First-principles data

1. monoclinic Mg2HgSe2Te in Cm: optB88-vdW (remark: doubtful: it includes the strain energy of another functional's geometry) energy of formation -0.91 eV/atom
2. trigonal RhNiAl in P3m1: PET-OMat-S (machine-learned potential) (remark: without LO-TO splitting) top optical phonon 398 cm-1
3. cubic CsSbN2 in Fd-3m: r2SCAN+D3(BJ) volume 21.8 Å³/atom
4. orthorhombic Nb3Cr in Immm: RPA@r2SCAN energy relative to the C2/m structure -3.82 meV/atom
5. Pd6NiBi in P4/mmm: PBEsol lattice constant a 3.973 Å, lattice constant c 7.710 Å, density 12.36 g/cm³, mean distance to the nearest neighbour 2.708 Å
6. orthorhombic Cd2Zn2SeTe3 in Pmm2: Stillinger-Weber (force field) bulk modulus 52 GPa
7. tetragonal PbO2 in I4_1/amd: MACE-MPA-0 (machine-learned potential) volume 16.6 Å³/atom; vs experiment: PbO2 (P42/mnm): volume 13.87 Å³/atom (diffraction)
8. Cu2C2N2SeS in P3m1: r2SCAN lattice constant a 3.906 Å, lattice constant c 22.13 Å, density 3.296 g/cm³, mean distance to the nearest neighbour 1.490 Å
9. trigonal Sc2H2FBr3 in P3m1: LDA mean electron mass 2.88 m_e
10. hexagonal Mg3PN3 in P6_3/mmc, pressurized to 3 GPa: r2SCAN-L volume 12.6 Å³/atom
11. cubic Mg6SnO8 in Fm-3m: LDA energy of formation -2.79 eV/atom
12. tetragonal LiMg2AlSe4 in I-4: SevenNet-l3i5 (machine-learned potential) bulk modulus 39 GPa
13. hexagonal CsYbSe2 in P6_3/mmc: HSE06 lattice constant a 4.172 Å, lattice constant c 16.60 Å, density 6.156 g/cm³, mean distance to the nearest neighbour 3.027 Å; vs experiment: a = 4.148 Å (single crystal, 298 K, single-crystal X-ray diffraction)
14. cubic NaBaZnBi in F-43m: HSE06 density 5.477 g/cm³, mean distance to the nearest neighbour 3.498 Å, lattice constant a 8.078 Å, mean distance from the Zn site to its 8 nearest neighbours 3.498 Å
15. AgAuBr4 in C2/m: r2SCAN+D3(BJ) (remark: doubtful: the gap is so narrow that the bands may be inverted) hole mass (harmonic mean over directions) 0.832 m_e
16. orthorhombic TiCo6Si5 in Cmmm, pressurized to 1.5 GPa: HSE06 theoretical band gap 0.00 eV